First-principles data

compound  space group  case  experiment  theory  remark  result
Ge2N2O  Cmc21  (010) surface, 5.8 Å film  -  PBE  -  mean distance to the closest neighbouring atom 1.772 Å; geometric slab thickness excluding atomic radii 4.385 Å; shortest interatomic distance 1.736 Å
CdHg2Te3  P3m1  (11-20) surface, 6.9 Å film  -  r2SCAN  -  mean distance to the closest neighbouring atom 2.794 Å; geometric slab thickness excluding atomic radii 5.058 Å; shortest interatomic distance 2.780 Å
rosiaite-type lead metaantimonate  -  -  a = 5.295, c = 5.372 Å (single crystal, single-crystal X-ray diffraction)  PBE  -  mean distance to the closest neighbouring atom 2.089 Å; unit cell dimension a 5.382 Å; c-axis lattice parameter 5.471 Å; average distance d_avg from Sb to the 6 nearest atoms 2.025 Å
Sc2Ni2Sn  P4/mbm  (100) face, 3.6 Å thick film  -  PBE  -  mean distance to the closest neighbouring atom 2.520 Å; geometric slab thickness excluding atomic radii 2.180 Å; shortest interatomic distance 2.493 Å
PdSe2  Pa-3  (010) surface, 12.5 Å film  -  PBEsol  -  mean distance to the closest neighbouring atom 2.461 Å; geometric slab thickness excluding atomic radii 10.85 Å; shortest interatomic distance 2.402 Å
PtZnSn2  P-3m1  (11-20) face, 8.8 Å thick film  -  PBE  -  mean distance to the closest neighbouring atom 2.678 Å; geometric slab thickness excluding atomic radii 6.867 Å; shortest interatomic distance 2.618 Å
FeCo2Pt3  C2/m  (010) face, 3.8 Å thick film  -  PBE  -  mean distance to the closest neighbouring atom 2.509 Å; geometric slab thickness excluding atomic radii 1.903 Å; shortest interatomic distance 2.450 Å
In2Al3P4As  Imm2  (100) surface, 8.0 Å film  -  PBEsol  -  mean distance to the closest neighbouring atom 2.392 Å; geometric slab thickness excluding atomic radii 6.973 Å; shortest interatomic distance 2.325 Å
InGa2Sb3  I-4m2  (100) face, 6.6 Å thick film  -  LDA  -  mean distance to the closest neighbouring atom 2.665 Å; geometric slab thickness excluding atomic radii 5.037 Å; shortest interatomic distance 2.627 Å
ScNb  P-6m2  (11-20) surface, 7.7 Å film  -  PBE  -  mean distance to the closest neighbouring atom 2.793 Å; geometric slab thickness excluding atomic radii 6.378 Å; shortest interatomic distance 2.506 Å
TiBrCl  P4/nmm  (100) face, 6.9 Å thick film  -  PBE  -  mean distance to the closest neighbouring atom 2.620 Å; geometric slab thickness excluding atomic radii 5.420 Å; shortest interatomic distance 2.511 Å
La2YLuO6  P3m1  (11-20) face, 7.6 Å thick film  -  PBE  -  mean distance to the closest neighbouring atom 2.222 Å; geometric slab thickness excluding atomic radii 6.332 Å; shortest interatomic distance 2.079 Å
ordered Cd0.5Zn0.5S0.5Se0.5  P3m1  (11-20) face, 6.2 Å thick film  -  PBE  -  mean distance to the closest neighbouring atom 2.392 Å; geometric slab thickness excluding atomic radii 4.415 Å; shortest interatomic distance 2.268 Å
γ-cesium lead triiodide  Pnma  (010) face, 4.9 Å thick film  -  PBE  -  mean distance to the closest neighbouring atom 3.191 Å; geometric slab thickness excluding atomic radii 5.324 Å; shortest interatomic distance 2.987 Å
ditantalum silicide  I4/mcm  (101) face, 9.7 Å thick film  -  PBEsol  -  mean distance to the closest neighbouring atom 2.568 Å; geometric slab thickness excluding atomic radii 8.178 Å; shortest interatomic distance 2.515 Å
CaYAsS  P4/mmm  (110) face, 8.5 Å thick film  -  PBEsol  -  mean distance to the closest neighbouring atom 2.811 Å; geometric slab thickness excluding atomic radii 5.794 Å; shortest interatomic distance 2.754 Å
Sr2CN2Cl2  C2/m  (100) face, 9.5 Å thick film  -  PBEsol  -  mean distance to the closest neighbouring atom 2.030 Å; geometric slab thickness excluding atomic radii 7.392 Å; shortest interatomic distance 1.236 Å
zincblende gallium bismuthide  -  (110) face, 13.4 Å thick film  -  PBEsol  -  mean distance to the closest neighbouring atom 2.730 Å; geometric slab thickness excluding atomic radii 11.78 Å; shortest interatomic distance 2.716 Å
Zr  -  (10-11) film, about 10 Å thick, with Y for the outermost Zr  -  PBE  -  mean distance to the closest neighbouring atom 3.128 Å; out-of-plane distance between the outermost atoms 8.143 Å; shortest interatomic distance between a substituted site and the remainder of the film 3.249 Å
ScInO3  R3c  (11-20) surface, 10.8 Å film  -  PBEsol  -  mean distance to the closest neighbouring atom 2.046 Å; geometric slab thickness excluding atomic radii 10.03 Å; shortest interatomic distance 1.910 Å
CdSnS3  R-3  (11-20) face, 13.2 Å thick film  -  PBE  -  mean distance to the closest neighbouring atom 2.503 Å; geometric slab thickness excluding atomic radii 12.91 Å; shortest interatomic distance 2.409 Å
CeFe2Si2  I4/mmm  (101) surface, 7.3 Å film  -  LDA  doubtful  mean distance to the closest neighbouring atom 2.186 Å; geometric slab thickness excluding atomic radii 6.073 Å; shortest interatomic distance 2.148 Å
MnPtTe2  P-3m1  (10-10) face, 3.7 Å thick film  -  PBE  -  mean distance to the closest neighbouring atom 2.753 Å; geometric slab thickness excluding atomic radii 2.569 Å; shortest interatomic distance 2.729 Å
matlockite-type bismuth oxide iodide  -  2D sheet, layer count 1  -  PBE+D3(BJ)  -  mean distance to the closest neighbouring atom 2.694 Å; out-of-plane distance between the outermost atoms 6.199 Å; unit cell dimension a 3.993 Å